compound	space group	method	calculated bandgap [eV]	expt.
Gd12Al17Si3O45N3	#1	HSE06	4.65	-
ordered Ba0.5Sr0.5PtO3	#157	HSE06	3.49	-
MoGa2	P6222	HSE06	0.00	-
Sc3ThZrCN4	P21/m	r2SCAN	0.00	-
Sr2Be(SO4)(OH)2F2	#5	HSE06	7.36	-
Sr3SiO	#62	r2SCAN+rVV10	0.48	band gap = 0.84 eV (powder, diffuse reflectance)
iron diboride	#62	r2SCAN	0.54	-
In7AsP6	R3	DD-RSH-CAM with spin-orbit coupling	1.26	-
LiGeTaO5	#14	HSE06	5.56	-
Ti2CBi	#166	HSE06	0.00	-
NaScSnO4	#26	HSE06	4.51	-
ScTaW2C4	#59	r2SCAN	0.00	-
ZrIn26	I4/mmm	PBEsol	0.00	-
CGT	#148	r2SCAN+rVV10	0.59	band gap = 0.6 eV (indirect, approximate)
Hf3ZrO8	P1	an optimally tuned hybrid with spin-orbit coupling	6.18	-
Ba3AlO	#74	SCAN	0.00	-